First-principles data

DFT-PBEsol gives Hg1 Mg2 S4 Zn1 in P3m1, #156 a Debye characteristic temperature from elastic data of 258.9 K. optPBE-vdW gives TlSe-type In₀.₅Ga₀.₅Se (+3.6% biaxial strain parallel to (001), zero out-of-plane strain) a theoretical VBM–CBM gap of 0.17 eV. DFT-PBEsol predicts that Rb2 Sb2 Se3 Te1 in P1, #1 has a minimum optical phonon frequency ω_min at the Γ point (imaginary modes negative) of 27.56 1/cm. hybrid DFT (HSE06) gives Ti4 W5 in P3̄m1, #164 (-1% (101̄0) biaxial strain) an electronic density of states near the Fermi level (within about 0.2 eV) of 0.876 states/eV per atom, an elastic strain energy of 3.033 meV/atom and an average in-plane stress (tensile positive) of -3.272 GPa. DFT (r2SCAN) predicts that BeMnTe2 in I-42d (remark: doubtful: two programs disagree under PBEsol) has a conduction-band effective mass of 1.24 m₀. LAK gives Mg6 O8 Ti1 in Fm3̄m, #225 a harmonic mean of the directional hole effective masses of 2.041 m₀. GW (G₀W₀@HSE06) predicts that Al1 La1 O6 P2 in R3̄m, #166 (pressurized to 15 GPa) has a theoretical minimum direct energy gap of 5.265 eV. DFT-PBEsol gives La4 P1 Pd1 S2 in P2/m, #10 a theoretical VBM–CBM gap of 0.00 eV. DFT (LDA) predicts that RbNa2P in R3m (on the lattice of CsNa2P) has an electronic density of states near the Fermi level (within about 0.2 eV) of 0.243 states/eV per atom and an average v_F of 1.357 10⁵ m/s. PET-OMat-S (machine-learned potential) predicts that Hf5CoZn4 in P4/mmm has a cell volume per atom of 17.5 Å3/atom. DFT-PBEsol gives Ag2 F14 Hf2 Zn1 in C2/m, #12 (pressurized to 2.5 GPa) a theoretical minimum direct energy gap of 0.831 eV. DFT (r2SCAN) gives Al1 Ge1 Pt1 Y1 in Cmcm, #63 (-4.5% (001) biaxial strain) a longest center-to-vertex distance in the Ge coordination polyhedron of 2.479 Å. PET-OMat-S (machine-learned potential) gives Ba2 Mg1 Sb2 in P3̄m1, #164 a formation energy from the elements of -0.64 eV atom⁻¹. rVV10 predicts that C₆H₁₀Cl₄N₄Pd in P1̄, #2 has a formation energy from the elements of -0.28 eV atom⁻¹. rSCAN gives NiGe₂ (nickel digermanide) in Cmce, #64 (shear strain of +2.25% between the [100] and [010] directions) a theoretical VBM–CBM gap of 0.00 eV. rVV10 gives C4 N5 S3 in P1̄, #2 (pressurized to 1 GPa) a cell volume per atom of 12.9 Å3/atom. When C4 N5 S3 (P-1) at ambient pressure is measured, the volume is 13.91 Å³/atom (293 K, diffraction). DFT-PBEsol predicts that Cd1 Hg1 Te4 Zn2 in Pm, #6 has a conduction-band effective mass of 0.04 m₀. MACE-MPA-0 (machine-learned potential) predicts that As1 Fe3 in Pm3̄m, #221 has a minimum optical phonon frequency ω_min at the Γ point (imaginary modes negative) of 113.7 1/cm. r2SCAN+rVV10 gives C₇H₄Br₂Se in P2₁/m, #11 a cell volume per atom of 14.1 Å3/atom. DFT (r2SCAN) predicts that Co16 Fe1 Ru1 in C2/m, #12 has a cell volume per atom of 11.1 Å3/atom. DFT-PBEsol gives Ag2 Fe1 O8 Ru1 in I4̄, #82 an electronic density of states near the Fermi level (within about 0.4 eV) of 0.324 states/eV per atom, a spin polarization around the Fermi energy of 28.50 % and a largest atomic spin magnetic moment of 0.930 Bohr magnetons. rMGGAC predicts that Ni1 Pt9 Ta2 in P4/mmm, #123 has an electronic density of states near the Fermi level (within about 0.4 eV) of 0.498 states/eV per atom, a spin polarization around the Fermi energy of -33.71 % and a largest atomic spin magnetic moment of 1.065 Bohr magnetons. DFT (r2SCAN) predicts that Pt5Cu7 in Cmmm has a bulk elastic modulus of 203 GPa. DFT (r2SCAN) gives NiWO4 in P2/c (at 4 GPa) a largest atomic spin magnetic moment of 1.654 Bohr magnetons. In the lab, NiWO4 (P2/c) at ambient pressure shows an ordered moment of 2.25 μB (single crystal, for Ni, single-crystal neutron diffraction).